Simulation summary

Experiment gives bulk LaSO (Cmce) a band gap of 2.56 eV (powder, diffuse reflectance). DFT-PBEsol predicts that the (110) surface of LaSO [Cmce] (13.4 Å film) has a calculated E_gap of 1.60 eV.

DFT (LDA) gives ordered Na2Se0.5S2.5 [Cm] a calculated E_gap of 0.90 eV.

TPSS predicts that HfZr3V2Re6 [P3m1] has a calculated E_gap of 0.00 eV.

As measured, MgCl2 (R-3m) has a band gap of 9.2 eV. PBEsol+D3(BJ) predicts that beta-magnesium chloride [P-3m1] has a calculated E_gap of 5.47 eV.

Measurements on bulk GeO2 (amorphous) find an optical gap of 5.63 eV. HSE03 gives the (001) surface of cristobalite-type germanium dioxide [P41212] (5.5 Å film) a calculated E_gap of 3.35 eV.

HSE06@PBE gives the (100) surface of Zn3S2Se [Imm2] (9.6 Å film) a calculated E_gap of 3.36 eV.

Experiment gives bulk NbPS (Immm) a band gap of 0 eV (a metal, no gap). DFT-PBE predicts that the (001) surface of NbPS [Immm] (18.0 Å film) has a calculated E_gap of 0.00 eV.

PBE+rVV10L predicts that a 2D form of ordered GaSe0.5S0.5 [R3m] (2 layers) has a calculated E_gap of 1.65 eV.

In the lab, bulk BN (hexagonal, P63/mmc) shows a band gap of 6.0 eV (direct). HSE06@PBE gives the (10-10) surface of w-boron nitride [P63mc] (6.6 Å film) a calculated E_gap of 5.50 eV.

PW91 gives a (111)-oriented film of zirconium (about 10 Å thick) a calculated E_gap of 0.00 eV.

PBE0@PBE gives Mg2SiGeN4 [Pc] a calculated E_gap of 5.75 eV.

DFT (LDA) gives 4H-Ge [P63/mmc] (remark: doubtful: the gap is so narrow that the bands may be crossed or inverted) a calculated E_gap of 0.11 eV.

DFT-PBEsol gives ordered Sn0.5Si0.5HfO4 [Pmmm] a calculated E_gap of 1.79 eV.

Experiment gives bulk MoO3 (orthorhombic layered, Pnma) a band gap of 3.0 eV. rev-vdW-DF2 predicts that a 2D form of epsilon-molybdenum trioxide (2 layers) has a calculated E_gap of 1.68 eV.

optB88-vdW gives the (11-20) surface of SrAlGeH [P3m1] (6.4 Å film) a calculated E_gap of 0.00 eV.

Experiment gives Al2O3 (C2/m) a band gap of 7.4 eV (θ). HSE06@PBE gives θ-Al2O3 [C2/m] a calculated E_gap of 6.38 eV.